cubic BAs (space group F$\bar{4}$3m) ((110) plane strained biaxially by -1%) was studied in DFT (r2SCAN) (remark: without LO-TO splitting), where its highest phonon wavenumber at q = 0 (without LO–TO splitting) equals 718 cm^-1. Experimentally, unstrained BAs (zinc blende, F-43m) has a highest zone-centre phonon of 697.7 cm⁻¹ (single crystal, Raman spectroscopy).